Computed values

With MACE-MPA-0 (machine-learned potential), we obtain for monoclinic CuAl4 in C2/m (P = 10 GPa) a V/N of 14 Å³ per atom. With PBE, we obtain for orthorhombic Ga4AsSb3 in Cmmm a V/N of 23 Å³ per atom. Calculations on rhombohedral BiSbSeTe2 in R3m (P = 3 GPa) with PBE+D3 yield a V/N of 30 Å³ per atom. With LDA, we obtain for Na5LiS6 in Amm2 a V/N of 20 Å³ per atom. Calculations on orthorhombic BAl3As4 in Amm2 with GFN1-xTB (tight binding) yield a V/N of 19 Å³ per atom. Calculations on rhombohedral Li6CuVF12 in R-3 with PBE+U yield a V/N of 11 Å³ per atom. With PET-OMAD-S+D3(BJ) (machine-learned potential), we obtain for monoclinic In3GaS4 in Cm a V/N of 23 Å³ per atom. Calculations on monoclinic Nb3Co3SnGeSi2 in Pm with PET-OMat-S (machine-learned potential) yield a V/N of 16 Å³ per atom. Calculations on Cu3Ag3Sn2 in P4mm (at 2.5 GPa) with PBE yield a V/N of 17 Å³ per atom. Calculations on cubic CsLiWO4 in F-43m with AM05 yield a V/N of 22 Å³ per atom. Calculations on Hf2ZrC3 in P2/m with PBEsol yield a V/N of 12 Å³ per atom. Calculations on hexagonal Cs2Te in P63/mmc with LDA yield a V/N of 43 Å³ per atom. Calculations on tetragonal ReGe2 in I4/mmm with PET-MAD-S 1.6 (machine-learned potential) yield a V/N of 15 Å³ per atom. Calculations on ScVMo2 in P2/m (+3% biaxial strain in the (010) plane) with PET-MAD-S 1.6 (machine-learned potential) yield a V/N of 17 Å³ per atom. Calculations on CuSe in P42/mmc with MACE-MPA-0 (machine-learned potential) yield a V/N of 21 Å³ per atom. When CuSe (P63/mmc) is measured, the volume is 19.31 Å³/atom (diffraction). Calculations on LaPbAlZrO6 in F-43m with r²SCAN yield a V/N of 12 Å³ per atom.